AlB2-type chromium diboride by r2SCAN+rVV10 => bulk modulus 232 GPa; vs expt.: bulk modulus = 230 GPa (powder, high-pressure X-ray diffraction)
hcp cobalt by B3LYP => net moment 1.80 μB/atom; vs expt.: saturation moment per atom = 1.71 μB
orthorhombic Li<sub>2</sub>Mo<sub>2</sub>O<sub>11</sub>Se<sub>2</sub> (Pmn2<sub>1</sub>), r2SCAN-optimized structure by HSE06 with spin-orbit coupling => theoretical least direct gap 3.74 eV
orthorhombic mercury(II) chloride (Pnma) by r2SCAN+D4 => volume 27.2 Å³/atom; vs expt.: volume = 27.37 Å³/atom (diffraction)
orthorhombic ZnTm<sub>2</sub>S<sub>4</sub> (Pnma) by HSEsol => volume 22.5 Å³/atom; vs expt.: volume = 23.21 Å³/atom (diffraction)
beryl (Be<sub>3</sub>Al<sub>2</sub>Si<sub>6</sub>O<sub>18</sub>) by BLYP => energy of formation -2.95 eV/atom; vs expt.: formation enthalpy = -9007 kJ/mol (beryl, 298 K)
orthorhombic ZnSm<sub>2</sub>BaO<sub>5</sub> (Pnma) by r2SCAN+D4 (remark: 4f levels left out) => theoretical least direct gap 3.54 eV
L12 AuCu<sub>3</sub> (Pm-3m) by HSE => bulk modulus 135 GPa; vs expt.: bulk modulus = 152 GPa